cubic PdAl2 (Fm-3m, No. 225) by r2SCAN-L -> volume 17 Å³ per atom
ZrSe2O6 (P-3m1) by r2SCAN+D3(BJ) -> formation energy -1.8 eV per atom; vs measured: ZrSe2O6 (phase not stated): formation enthalpy -1609.5 kJ/mol, or -1.8535 eV/atom (298.15 K, HF solution calorimetry)
triclinic C16H16N2S4 (P-1, No. 2) by DD-RSH-CAM -> calculated smallest direct gap 4.365 eV
trigonal V5S4Se6 (P3m1, No. 156), using the Sn5S4Se6 cell parameters by MS0 -> density of states within about 0.4 eV of the Fermi level 0.686 states/eV per atom, spin polarisation near the Fermi level 70.96 %, largest spin moment on one atom 1.630 μB
orthorhombic Si7GeSn6 (Imm2, No. 44) by MACE-MPA-0 (machine-learned potential) -> volume 26 Å³ per atom
rhombohedral Fe3NiSi4 (R3, No. 146) by DFT (PBEsol) -> volume 11 Å³ per atom
antiferrodistortive strontium titanate, -3% (001) biaxial strain, out-of-plane dimension fixed by rigid-ion Morse (force field) (remark: doubtful) -> energy relative to the unstrained cell 28.78 meV/atom, mean in-plane stress, positive in tension -13.86 GPa
FrMnSb (P4/nmm) by SOGGA -> hole mass (harmonic mean over directions) 0.750 m_e, largest spin moment on one atom 3.746 μB, magnetocrystalline anisotropy (positive for an easy axis) 0.221 meV/atom, magnetocrystalline anisotropy per volume (positive for an easy axis) 1.094 MJ/m³, orbital moment of the most magnetic element 0.045 μB
rhombohedral MgCu3S2Se2 (R3m, No. 160) by r2SCAN meta-GGA -> volume 20 Å³ per atom
rhombohedral RbBrF2 (R-3m, No. 166) by SevenNet-l3i5 (machine-learned potential) (remark: doubtful: it relaxed to a cell whose proportions differ from the given one's by over 8%) -> bulk modulus 14 GPa
tetragonal BiAsOS2 (P4/nmm, No. 129) by r2SCAN+D3(BJ) -> volume 19 Å³ per atom
monoclinic carbon tetrabromide (C2/c, No. 15), 4 GPa by DFT-LDA -> hole mass (harmonic mean over directions) 3.547 m_e
orthorhombic UH2O4 (Cmce, No. 64), biaxial ε_∥ = +2%, (100) plane by r2SCAN meta-GGA -> electron effective mass 4.52 electron masses
trigonal InGa5P2Sb4 (P3m1, No. 156), +1.5% (0001) biaxial strain, out-of-plane dimension fixed by SOGGA -> energy relative to the unstrained cell 4.594 meV/atom, mean in-plane stress, positive in tension 1.939 GPa
cubic LaSn2TaO6 (Fm-3m, No. 225) by r2SCAN meta-GGA -> electron effective mass 0.29 electron masses
tetragonal Ag2AlTlS4 (I-4, No. 82) by OFR2 (remark: doubtful) -> hole mass (harmonic mean over directions) 0.512 m_e
hexagonal NaTaO2 (P63/mmc, No. 194) by RPA@r2SCAN (remark: doubtful: it includes the strain energy of another functional's geometry) -> formation energy -2.4 eV per atom
AlB2-type chromium diboride (P6/mmm, No. 191) by DFT (PBEsol) -> elastic constant C12 185.4 GPa, elastic constant C13 218.9 GPa, elastic constant C33 227.2 GPa, elastic constant C44 183.6 GPa, largest spin moment on one atom 0.556 μB, Poisson's ratio (Hill average) 0.269; vs measured: C12 117.3 GPa (single crystal, 300 K, rectangular parallelepiped resonance), C13 119.7 GPa (single crystal, 300 K, rectangular parallelepiped resonance), C33 343.3 GPa (single crystal, 300 K, rectangular parallelepiped resonance), C44 143.1 GPa (single crystal, 300 K, rectangular parallelepiped resonance), ordered moment 0.5 μB (hexagonal C32 (AlB2-type), single crystal, for Cr, neutron scattering), Poisson's ratio 0.206 (single crystal, 300 K, rectangular parallelepiped resonance)
rhombohedral Cd4MgSTe4 (R3m, No. 160) by r2SCAN meta-GGA -> volume 33 Å³ per atom
monoclinic C10H8As3O6V (C2, No. 5) by HSE06+D3(BJ) -> calculated smallest direct gap 2.625 eV
SnGeSe2 (P21/c) by TPSS -> calculated band gap 0.8 eV
tetragonal Ir3Si (I4/mcm, No. 140), biaxial ε_∥ = +3%, (001) plane by DFT (PBEsol) -> volume 14 Å³ per atom
B2Al4As5P (P3m1) by WC (remark: doubtful: the gap is so narrow that the bands may be inverted) -> electron effective mass 0.11 electron masses
rhombohedral Pt2AgIn4 (R-3m, No. 166) by MACE-MPA-0 (machine-learned potential) (remark: without LO-TO splitting) -> highest zone-center phonon 154 cm⁻¹
tetragonal Ir4MgZnTi2 (I4/mmm, No. 139) by PET-MAD-S 1.6 (machine-learned potential) -> shear modulus (Hill average) 88.69 GPa, Young's modulus (Hill average) 232.8 GPa, elastic constant C11 305.2 GPa, elastic constant C12 149.9 GPa, elastic constant C13 162.4 GPa, elastic constant C33 299.3 GPa
orthorhombic SrAgO2 (Cmmm, No. 65) by revTPSS -> calculated band gap 0.0 eV
Na3Ba3Sb2Bi (P-62m) by optB88-vdW -> electron effective mass 0.12 electron masses
delafossite LaCuO2 by vdW-DF -> volume 19 Å³ per atom; vs measured: volume 18.10 Å³/atom (diffraction)
TaV7 (I4/mmm) by PET-MAD-S 1.6 (machine-learned potential) -> elastic constant C44 20.94 GPa, Poisson's ratio (Hill average) 0.400, longitudinal speed of sound in a polycrystal 4.810 km/s, transverse speed of sound in a polycrystal 1.966 km/s, elastic Debye temperature 273.8 K
orthorhombic Li2AuBi (Cmcm, No. 63) by DFT (PBEsol) -> formation energy -0.4 eV per atom
KrF3 (P21/c), at 1.5 GPa by evGW@r2SCAN -> calculated band gap 7.8 eV
Ta3PdAu2 (P4/mmm), on the lattice of Ta3PdPt2 by HSE06 hybrid DFT -> calculated band gap 0.0 eV